Simulation summary

With r2SCAN+rVV10, we obtain for perovskite SrFeO3 (+1.5% isotropic strain within the (110) plane) a net magnetic moment μ of 0.8 μ_B/atom. Experimentally, unstrained SrFeO3 (Pm-3m) has a saturation moment per atom of 0.7 μB (in a saturating field, 4 K, pulsed-field magnetization along [111]).

Calculations on MnSn2 [P4/mmm] with GGA-PBEsol (remark: not the ground state) yield a net magnetic moment μ of 1.0 μ_B/atom.

Calculations on LaY5Mo2O12 [P1] with HISS yield a net magnetic moment μ of 0.3 μ_B/atom.

With WC, we obtain for FePtSi2 [P4/mmm] a net magnetic moment μ of 0.3 μ_B/atom.

Calculations on Li3UO4 [I4/mmm] (+3% uniaxial strain along [100]) with HISS yield a net magnetic moment μ of 0.1 μ_B/atom.

Calculations on Cu2Ge3O8 [C2/m] with r²SCAN (remark: not the ground state; doubtful: two programs disagree under PBEsol) yield a net magnetic moment μ of 0.2 μ_B/atom.

With PBEsol+SOC, we obtain for TaCo2Ga [Fm-3m] (-2.4% isotropic strain within the (001) plane) a net magnetic moment μ of 0.4 μ_B/atom.

Calculations on L10 NiFe (+3% strain applied along the [100] axis) with TPSS yield a net magnetic moment μ of 1.6 μ_B/atom. In experiments on unstrained Fe0.5Ni0.5 (alloy, Fm-3m), the saturation moment per atom is 1.56 μB (single crystal, 300 K, disordered, volume magnetization).

With GGA-PBEsol, we obtain for CrN [P63mc] (on the lattice of MoN) (remark: doubtful) a net magnetic moment μ of 0.0 μ_B/atom.

Calculations on Mn2FePb [P4/mmm] with mBEEF yield a net magnetic moment μ of 2.7 μ_B/atom.

Calculations on CeAu2Al [Fm-3m] with TASK yield a net magnetic moment μ of 0.2 μ_B/atom.

With GGA-PBEsol, we obtain for Cu3Au-type Mn3Pt a net magnetic moment μ of 0.4 μ_B/atom.

With GGA-PBEsol, we obtain for AuNiO2 [P63/mmc] a net magnetic moment μ of 0.2 μ_B/atom.

With HSE06, we obtain for Au2MnGeS4 [I-4] a net magnetic moment μ of 0.0 μ_B/atom.

With r²SCAN, we obtain for BaFeSO [P21/m] a net magnetic moment μ of 0.0 μ_B/atom.

With LDA, we obtain for Sc3CoIn2 [P4/mmm] (+2.4% biaxial strain in the (110) plane, other dimensions held) a net magnetic moment μ of 0.0 μ_B/atom.

Calculations on CrNi2PtN [P4/mmm] with r2SCAN+rVV10 yield a net magnetic moment μ of 0.8 μ_B/atom.

With TPSS, we obtain for MnAl [Pm-3m] (+2% isotropic strain within the (111) plane) a net magnetic moment μ of 1.6 μ_B/atom.

With TASK, we obtain for Fe3Ni4Ge [P4/mmm] (at 8 GPa) a net magnetic moment μ of 1.4 μ_B/atom.

With r²SCAN, we obtain for Sr2RuAlO6 [Fm-3m] (remark: not the ground state) a net magnetic moment μ of 0.3 μ_B/atom.

Calculations on In2Sc5TiAg4 [I4/mmm] with GGA-PBEsol yield a net magnetic moment μ of 0.1 μ_B/atom.

With AM05, we obtain for tetragonal perovskite SrRuO3 [I4/mcm] (-1% strain applied along the [001] axis) a net magnetic moment μ of 0.3 μ_B/atom. Measurements on unstrained SrRuO3 (orthorhombic perovskite, Pnma) find a saturation moment per atom of 0.28 μB.

Calculations on NiSnF6 [R-3] (-3% uniaxial strain along [0001], other dimensions held) with vdW-DF-C09 (remark: doubtful: it relaxed to a cell whose proportions differ from the given one's by over 8%) yield a net magnetic moment μ of 0.2 μ_B/atom.

Calculations on TaCoNiCu [Pmmm] (same cell size and shape as TaRuNiCu) with r²SCAN yield a net magnetic moment μ of 0.0 μ_B/atom.

Calculations on CoIrAg [I4mm] with WC yield a net magnetic moment μ of 0.6 μ_B/atom.

Calculations on FeCo5 [P-62m] with PBEsol+SOC yield a net magnetic moment μ of 1.7 μ_B/atom.

With r2SCAN+rVV10, we obtain for rhombohedral LaFeO3 [R-3c] (+1.2% biaxial strain in the (0001) plane) a net magnetic moment μ of 1.0 μ_B/atom. As measured, unstrained LaFeO3 (orthorhombic perovskite, Pnma) has a saturation moment per atom of 0.0088 μB (single crystal, in a saturating field, weak ferromagnetic moment of canted antiferromagnet).

With r2SCAN+SOC, we obtain for VFe3 [Pm-3m] (+1% uniaxial strain along [111], other dimensions held) (remark: doubtful) a net magnetic moment μ of 1.2 μ_B/atom.

With r²SCAN, we obtain for L21 MnCo2Sn a net magnetic moment μ of 1.3 μ_B/atom. Measurements on it find a saturation moment per atom of 1.27 μB.

Calculations on VAuGa [P-62m] (same cell size and shape as VIrGa) with GGA-PBEsol yield a net magnetic moment μ of 0.4 μ_B/atom.

Calculations on Ba2CuAuO4 [P4/mmm] (-2% isotropic strain within the (100) plane) with LDA yield a net magnetic moment μ of 0.0 μ_B/atom.

With LDA, we obtain for V2Fe3Al [P4/mmm] a net magnetic moment μ of 0.1 μ_B/atom.